Computed values

- In$_{2}$NP (space group P3m1, no. 156), [11$\bar{2}$0]–[0001] shear strain: +0.75%: DFT-PBEsol mean NN distance 2.266 angstrom, distance from indium to the closest atom in its first coordination shell 2.164 angstrom, longest In bond length in the first coordination shell 2.550 angstrom
- distrontium iridium tetroxide (space group I4/mmm, no. 139), pressurized to 4.5 GPa: DFT (LDA) cell volume per atom 13.0 A^3/atom; vs experimental value: Sr2IrO4 (I41/acd) at ambient pressure: volume 13.89 Å³/atom (diffraction)
- ScAlN$_{2}$ (space group P4/mmm, no. 123), -1% equibiaxial strain in (110): DFT-PBE (remark: doubtful) ⟨ε$_{∞}$⟩ 9.281
- orthorhombic La-123, uniaxial [001] strain of +3%: PET-OMAD-S (machine-learned potential) cell volume per atom 13.8 A^3/atom
- Sr$_{2}$TiSnO$_{6}$ (space group P4/mmm, no. 123), pressurized to 8 GPa: PBE+U cell volume per atom 12.5 A^3/atom
- 4H hexagonal silver, [0001]–[11$\bar{2}$0] shear strain: +4.5%: SCC-DFTB (tight binding) mean Fermi speed 10.96 10⁵ m/s, ΔE vs. the undeformed cell 1.138 meV atom⁻¹, σ$_{shear}$ 0.449 GPa
- Cu3Al (space group P63/mmc): WC (remark: doubtful: it includes the strain energy of another functional's geometry) E$_{form}$ -0.20 eV/atom; vs experimental value: Cu3Al (phase not stated): formation enthalpy -0.182 eV/atom (298 K)
- ZrGeSi$_{2}$O$_{8}$ (space group P2/m, no. 10): MACE-MPA-0+D3(BJ) (machine-learned potential) modulus of rigidity (Hill average) 144.8 GPa, aggregate Young's modulus Y (VRH) 363.8 GPa
- HfW (space group Cmmm, no. 65): DFT-PBE a-axis lattice constant 3.320 angstrom, unit cell dimension b 4.746 angstrom, c 4.669 angstrom, crystal density 16.36 g/cm^3, mean NN distance 2.864 angstrom
- NiAuCu2In2 (space group P3m1): BLYP density of electronic states g(E) within roughly 0.2 eV on either side of the Fermi level 0.311 states/eV per atom
- CoNiSi$_{2}$P$_{2}$ (space group R3m, no. 160): DFT-PBE density of electronic states g(E) within roughly 0.2 eV on either side of the Fermi level 0.436 states/eV per atom
- MgMnSe$_{2}$ (space group P$\bar{4}$m2, no. 115): PET-OMat-S (machine-learned potential) modulus of rigidity (Hill average) 13.23 GPa, aggregate Young's modulus Y (VRH) 36.19 GPa, frequency of the highest optical mode at Γ in the computed cell 276.1 cm⁻¹, Poisson's ratio (Voigt–Reuss–Hill average) 0.368, polycrystalline longitudinal sound velocity 4.106 km/s, polycrystalline transverse sound velocity 1.878 km/s
- Sr2TiN2Br2 (space group I4/mmm), at 15 GPa: PBE+rVV10L cell volume per atom 16.8 A^3/atom
- PdNi$_{3}$Ge$_{2}$Si$_{2}$ (space group Pm, no. 6), pressurized to 10 GPa: DFT-PBE cell volume per atom 13.0 A^3/atom
- MgZn$_{2}$O$_{3}$ (space group C2, no. 5): DFT-PBE m$_{e}$* 0.23 m_0
- Li$_{5}$AlN$_{2}$Te (space group P4/mmm, no. 123): DFT (LDA) cell volume per atom 14.4 A^3/atom
- Li$_{2}$In$_{3}$Sn$_{2}$Pb (space group Pmmm, no. 47), +1.5% equibiaxial strain in (001): PET-MAD-S 1.6 (machine-learned potential) cell volume per atom 24.6 A^3/atom
- WMo$_{3}$N$_{4}$ (space group C2/m, no. 12), [100]–[010] shear strain: +4.5%: DFT-r2SCAN density of electronic states g(E) within roughly 0.2 eV on either side of the Fermi level 0.421 states/eV per atom, ΔE vs. the undeformed cell 17.22 meV atom⁻¹, σ$_{shear}$ 12.13 GPa
- Cd$_{2}$HfSnO$_{6}$ (space group R3, no. 146): DFT-r2SCAN m$_{e}$* 0.29 m_0
- Zn3SSe2 (space group P3m1), -0.5% uniaxial strain along [1-100]: GLLB-SC calculated E$_{g}$^dir 2.514 eV
- CoNiGeSi (space group P2$_{1}$, no. 4), +1.5% equibiaxial strain in (010): RPBE density of electronic states g(E) within roughly 0.2 eV on either side of the Fermi level 0.458 states/eV per atom
- γ′-TaCo$_{3}$: DFT (LDA) cell volume per atom 11.3 A^3/atom; vs experimental value: volume 12.36 Å³/atom (diffraction)
- Sr$_{2}$OS (space group R$\bar{3}$m, no. 166): DFT-r2SCAN m$_{e}$* 0.47 m_0
- chalcopyrite zinc silicon phosphide (space group I$\bar{4}$2d, no. 122): DFT-PBE harmonic mean of the directional hole effective masses 0.266 m_0; vs experimental value: hole mass 0.4 m_e (300 K, Hall effect)